Computed values

| Crystal | Symmetry | Case | Method | Mean atomic volume [Å³/atom] | experiment |
|---|---|---|---|---|---|
| LaTlTe2 | R-3m, rhombohedral | - | LDA | 34.6 | - |
| 2H-ZnS | - | - | PBEsol | 19.2 | volume 19.81 Å³/atom (diffraction) |
| InGa3BAs5 | R3m | at 4 GPa | r2SCAN | 21.0 | - |
| Ti4W5 | I4/mmm, tetragonal | - | optPBE-vdW | 16.4 | - |
| Ba3Mg2Cu2Bi4 | P-3m1, trigonal | - | r2SCAN | 32.2 | - |
| Hf4TiBN4 | I4/m, tetragonal | - | SCAN+rVV10 | 11.4 | - |
| Ir4Rh5Ni | P4/mmm | -1% uniaxial strain along [001] | MACE-MPA-0 (machine-learned potential) | 13.9 | - |
| MoPt2 | Immm, orthorhombic | at 8 GPa | MEAM (force field) | 14.5 | MoPt2 (Immm) at ambient pressure: volume 15.06 Å³/atom (diffraction) |
| Ga2BP2As | I-4m2 | - | PBEsol | 17.7 | - |
| ordered PbZnSe1.75Te0.25 | P3m1, trigonal | - | PBEsol | 29.3 | - |
| MgCo2 | Fd-3m, cubic | - | EAM (force field) | 14.6 | - |
| KTi2PbO6 | C2/c, monoclinic | - | PBEsol | 15.7 | - |
| ordered Zr0.5Ti0.5SeS | P2/m, monoclinic | +0.75% biaxial strain in the (100) plane | rev-vdW-DF2 | 22.3 | - |
| Cs2AgGeBr5Cl | I4mm | - | HSE03 | 32.2 | - |
| Ru3Pt | Imm2, orthorhombic | - | r²SCAN+rVV10 | 13.8 | - |
| scheelite-type HfGeO4 | - | - | r2SCAN | 10.3 | volume 10.34 Å³/atom (diffraction) |
| C30H20 | P-1, triclinic | - | PET-OMAD-S+D3(BJ) (machine-learned potential) | 9.3 | - |
| BaAl2ZrO6 | R32, rhombohedral | - | rigid-ion Morse (force field) | 10.9 | - |
| Te2Se | R3m, rhombohedral | -1.2% biaxial strain in the (0001) plane | r²SCAN+D3(BJ) | 30.4 | - |
| L12 Pt3Sn | - | - | PET-OMAD-S (machine-learned potential) | 16.0 | volume 16.00 Å³/atom (diffraction) |
| Au3Ag2Zn | Cmmm, orthorhombic | -0.5% uniaxial strain along [100] | r2SCAN | 16.9 | - |
| Nb2InC MAX phase | - | - | PET-OMat-S (machine-learned potential) | 16.1 | - |
| TiW2NbCo8 | P3m1, trigonal | - | MACE-MPA-0 (machine-learned potential) | 12.4 | - |
| Mg2InAl2 | P2/m, monoclinic | - | PET-MAD-S 1.6 (machine-learned potential) | 20.1 | - |